How well do first-principles methods describe C18H12 (C2/c)?

Volume
- calculated, LDA: 8.633 Å³/atom
- calculated, HSE06+D3: 9.495 Å³/atom
- calculated, PET-MAD-S 1.6+D3(BJ) (machine-learned potential): 9.365 Å³/atom
- calculated, rVV10: 9.236 Å³/atom
- calculated, r2SCAN+D3(BJ): 9.175 Å³/atom
- calculated, PET-OMAD-S+D3(BJ) (machine-learned potential): 8.897 Å³/atom
- calculated, r2SCAN+rVV10: 9.15 Å³/atom
- lab: 9.49 Å³/atom (125 K, diffraction)

Formation energy
- calculated, rVV10: -0.096 eV/atom
- calculated, r2SCAN+D3(BJ): -0.055 eV/atom
- calculated, PET-MAD-S 1.6+D3(BJ) (machine-learned potential): -0.02 eV/atom
- calculated, r2SCAN+rVV10: 0.007 eV/atom
- lab: 145 kJ/mol, or 0.0502 eV/atom (formation enthalpy, 298.15 K, combustion calorimetry)

Band gap
- calculated, LDA: 2.32 eV
- calculated, SOGGA11-X: 4.63 eV
- calculated, r2SCAN+rVV10: 2.53 eV
- calculated, HSE: 3.10 eV
- calculated, GW (G₀W₀@r2SCAN): 4.15 eV
- calculated, HISS: 3.43 eV
- calculated, HSE06+D3: 3.22 eV
- calculated, r2SCAN+D3(BJ): 2.53 eV
- calculated, MGGAC: 2.72 eV
- calculated, SCC-DFTB+LJ (tight binding): 2.93 eV
- calculated, r²SCAN: 2.54 eV
- calculated, SCAN+rVV10: 2.63 eV
- calculated, rVV10: 2.28 eV
- lab: 3.3 eV (optical gap, 20 K, transmission EELS)